First-principles data

Within HSE, CdAl2Te4 (P-42m) is found to have a volume of 33 Å³/atom.
AsCsLi2O4 (I-42m) was studied in r²SCAN, where its volume equals 15 Å³/atom.
Within r²SCAN, AsGa2In2Sb3 (R-3m) (-2.25% uniaxial strain along [0001]) is found to have a volume of 25 Å³/atom.
GaKTe2 (I-42d) was studied in PET-OMAD-S+D3(BJ) (machine-learned potential) (remark: doubtful: it relaxed to a cell whose proportions differ from the given one's by over 8%), where its volume equals 32 Å³/atom.
Within r²SCAN, Mg3Hg3Se5Te (P3m1) is found to have a volume of 29 Å³/atom.
Within GGA-PBEsol, Al4Pd5Y (P4/mmm) (+0.75% uniaxial strain along [100]) is found to have a volume of 15 Å³/atom.
Within SevenNet-l3i5 (machine-learned potential), IrMn8 (I4/mmm) (remark: not the ground state) is found to have a volume of 12 Å³/atom.
Within GGA-PBEsol, AlCo2GaIr4 (P4/mmm) is found to have a volume of 13 Å³/atom.
When CuFeO2 (R-3m) is measured, the volume is 11.41 Å³/atom (diffraction). CuFeO2 (C2/m) was studied in MACE-MPA-0 (machine-learned potential) (remark: doubtful), where its volume equals 12 Å³/atom.
BaTiSe3 (P63/mmc) (+2% uniaxial strain along [0001]) was studied in LDA, where its volume equals 24 Å³/atom.
In5GaAs4Sb2 (Pmm2) was studied in PET-MAD-S 1.6 (machine-learned potential), where its volume equals 29 Å³/atom.
Within HSEsol, CoMoRu3Ti3 (P4mm) (+3% biaxial strain in the (100) plane) (remark: doubtful) is found to have a volume of 14 Å³/atom.
AlIn4P4Sb (Imm2) (at 2 GPa) was studied in r²SCAN, where its volume equals 25 Å³/atom.
Pd2Si5GeP4 (P1) (-4.5% uniaxial strain along [010]) was studied in HSE, where its volume equals 17 Å³/atom.
Au2K3NaSb2 (Pm) was studied in GGA-PBEsol, where its volume equals 31 Å³/atom.
Co3FeMnNi3 (Cccm) (-2% biaxial strain in the (001) plane) was studied in r²SCAN, where its volume equals 11 Å³/atom.
Within HSE06+D3, bcc argon (remark: doubtful: two programs disagree under rVV10) is found to have a volume of 43 Å³/atom.
As2BiCa4Mg2Sb (Cm) (+0.5% uniaxial strain along [001]) was studied in SevenNet-0 (machine-learned potential), where its volume equals 29 Å³/atom.
Ag2Al3Cu3Ni2 (Cm) (at 12 GPa) was studied in PET-OMat-S (machine-learned potential), where its volume equals 13 Å³/atom.
Experimentally, O3PbV (P4mm) has a volume of 13.53 Å³/atom (300 K, diffraction). Within LDA+U, cubic O3PbV (Pm-3m) is found to have a volume of 11 Å³/atom.
ZrTiNi2Au2Al2 (P3m1) was studied in PET-OMat-S (machine-learned potential), where its volume equals 16 Å³/atom.
Within HSE, Ba2CaSSe3Sr (Pm) is found to have a volume of 32 Å³/atom.
Within r²SCAN, Br6IrZn (P-3) is found to have a volume of 27 Å³/atom.
Au2Co3Mn2NNi (Fmm2) (-1.5% biaxial strain in the (001) plane) was studied in MACE-MPA-0 (machine-learned potential), where its volume equals 12 Å³/atom.
Within r²SCAN, CsF6HgLi (P-31m) is found to have a volume of 18 Å³/atom.
Within GGA-PBEsol, S3Se4Zn7 (Imm2) (-0.5% biaxial strain in the (001) plane) is found to have a volume of 21 Å³/atom.
Within r²SCAN, ordered ScAs0.5Sb0.5 (P4/mmm) is found to have a volume of 23 Å³/atom.
InSr (R-3m) (started as R-3m) was studied in MS1, where its volume equals 38 Å³/atom.
Cd3MgS2Te2 (Pmm2) (-1.6% biaxial strain in the (100) plane) was studied in PET-OMat-S+D3(BJ) (machine-learned potential), where its volume equals 29 Å³/atom.
Co3Ge2S2 (R-3m) was studied in GGA-PBEsol, where its volume equals 13 Å³/atom.
SiGe5N8 (Pm) was studied in GGA-PBEsol, where its volume equals 12 Å³/atom.
Al5AsSe4 (Immm) was studied in GGA-PBEsol, where its volume equals 19 Å³/atom.